Simulation summary

At the PBEsol level, the (001) surface of CoNi2Si6 (Immm) (5.7 Å film) shows a surface energy γ of 1.73 J m⁻². According to PBEsol, the Ni₂TiW (110) surface (P4/mmm, tetragonal) (7.5 Å thick) has a DOS near EF (about ±0.2 eV) of 1.184 states/eV per atom and a largest atomic spin magnetic moment of 0.000 Bohr magnetons. At the LDA level, a tellurium dopant on a selenium site (Te_Se) (site 2 of 3) in ordered WS₀.₅Se₁.₅ (P3m1, trigonal) (1 of 12 replaced) shows a substitutional energy of 0.89 eV. At the mBJ level, Fe substituting for Zn in MgCdZn2O4 (Amm2) (25% Fe) shows a cell spin magnetic moment of 4 Bohr magnetons and a largest atomic spin magnetic moment of 3.621 Bohr magnetons. At the RPBE level, C₂CdO₆Zn (R-3, rhombohedral) shows a cell volume per atom of 11.3 Å³ per atom. At the SevenNet-l3i5 (machine-learned potential) level, Ti2Ni2GePt (Pmn21) (remark: doubtful: it relaxed to a cell whose proportions differ from the given one's by over 8%) shows an E_form of -0.65 eV/atom. According to PET-OMAD-S (machine-learned potential), zinc-blende indium(III) phosphide (F-43m, cubic) has an E_form of -0.20 eV/atom. In the lab, it shows a formation enthalpy of -75 kJ/mol, or -0.39 eV/atom (298 K, thermochemical tables). At the PBEsol level, B11 ZrAg (P4/nmm) shows a DOS near EF (about ±0.2 eV) of 0.558 states/eV per atom and a mean Fermi velocity ⟨vF⟩ of 4.963 10⁵ m/s. At the PBE level, the hexagonal close-packed lutetium (0001) surface (16.1 Å thick) shows a DOS near EF (about ±0.2 eV) of 2.150 states/eV per atom. According to PBE, ZrTiH2 (Pm) has a mean bond length at the Zr site for 4-fold coordination of 2.023 angstrom. At the PBE+D3(BJ) level, a two-dimensional (2D) nanosheet of 3R-zirconium dichloride (number of layers: 2) shows an energy of cleavage of 0.33 J m⁻². At the PBEsol level, the MnP-type platinum silicide (001) surface (8.9 Å thick) shows a surface energy γ of 1.73 J m⁻². According to PBEsol, a neutral tellurium self-interstitial (Teᵢ) in GST124 (R-3m, rhombohedral) (supercell of 28 atoms) has a displacement d_max of the most displaced host atom of 0.961 angstrom. At the PW91 level, the ClFHNa (11-20) surface (R3m, rhombohedral) (4.1 Å thick) (remark: doubtful: it includes the strain energy of another functional's geometry) shows a surface energy γ of 0.11 J m⁻². At the r2SCAN level, As substituting for Se (site 3 of 4) in Zn4SSe3 (Cm) (16.7% As) shows an a of 13.48 angstrom, a unit cell dimension b of 7.952 angstrom, a cell parameter along the c axis of 6.864 angstrom, a doped-site bond distance d_avg, averaged over the 4 nearest neighbours of 2.412 angstrom and a relative variation of the volume per atom of -0.308 %. At the RPBE level, neutral interstitial hydrogen (Hᵢ) in NbO₄V (P-42₁m, tetragonal) (supercell of 24 atoms) shows a DOS near EF (about ±0.4 eV) of 0.344 states/eV per atom, a DOS spin polarization near EF of 74.97 %, a cell spin magnetic moment of 8.996 Bohr magnetons and a largest atomic spin magnetic moment of 1.809 Bohr magnetons. At the LDA level, a nitrogen dopant on an oxygen site (N_O) (4-fold site) in ordered Sn₀.₅Si₀.₅O₂ (Cmmm, orthorhombic) (12.5% N doping, +3% biaxial strain in the (010) plane ({110} in the parent tetragonal cell)) shows a cell spin magnetic moment of 1 Bohr magnetons and a largest atomic spin magnetic moment of 0.732 Bohr magnetons. At the PBEsol level, Hf₂IMgN₃ (P4/mmm, tetragonal) (remark: doubtful: it includes the strain energy of another functional's geometry) shows an E_form of -1.42 eV/atom. At the SevenNet-0 (machine-learned potential) level, neutral antisite cobalt on the zirconium sublattice (Co_Zr) in Co₂Zr (Fd-3m, cubic) (Co-rich limit, 24-atom supercell) shows a defect formation enthalpy ΔHf of 0.00 eV. At the PBEsol level, the Cu₂Ni (100) surface (Immm, orthorhombic) (3.7 Å thick) shows a work function φ of 4.60 eV. At the PBE level, molybdenum mononitride (P6₃/mmc, hexagonal) shows a DOS near EF (about ±0.2 eV) of 0.393 states/eV per atom. At the PBE+D3 level, a sheet of SnSSe (P3m1) (4 layers) shows an energy of cleavage of 0.33 J m⁻². According to PBEsol, a selenium dopant on a sulfur site (Se_S) (5-fold site) in covellite cupric sulfide (P6₃/mmc, hexagonal) (1 of 18 replaced) has a substitutional energy of 0.57 eV. According to PBEsol, the RuY₃ (100) surface (Pnma, orthorhombic) (7.2 Å thick) has a work function φ of 2.61 eV. At the PBE level, Al₂LaO₆Y (P4/mmm, tetragonal) (remark: doubtful: it includes the strain energy of another functional's geometry) shows an alloy formation enthalpy from the Pm-3m parent compounds LaAlO₃ and YAlO₃ of 4.089 meV/atom. At the PBE level, a palladium dopant on a copper site (Pd_Cu) in Al₄Cu₂NiRu (Cmmm, orthorhombic) (12.5% Pd doping) shows a DOS near EF (about ±0.4 eV) of 0.379 states/eV per atom. At the PET-OMat-S (machine-learned potential) level, the Cd₃Se₂Te₂Zn (010) surface (Cm, monoclinic) (4.4 Å thick) shows a surface energy γ of 0.16 J m⁻². According to optB88-vdW, WMo3Se6Te2 (Pm) has an E_form of -0.48 eV/atom. At the HSE06@PBE level, the ordered Mg₀.₅Zn₀.₅Se (11-20) surface (P3m1, trigonal) (10.2 Å thick) shows an electron affinity (EA) of 3.34 eV. According to PBE, a sheet of GeSb2SeTe3 has an a of 4.200 angstrom and a height difference Δz between the highest and lowest atoms of 10.87 angstrom. At the PBEsol level, HfZr2Si3N8 (Pm) shows a mean bond length at the Zr site for 4-fold coordination of 2.006 angstrom. According to PBE+D3(BJ), a two-dimensional (2D) nanosheet of α-stannous oxide (number of layers: 3) has an electron affinity (EA) of 3.79 eV. Experiment gives SnO (P4/nmm) an electron affinity of 3.8 eV (printed film about 4 nm thick, UPS).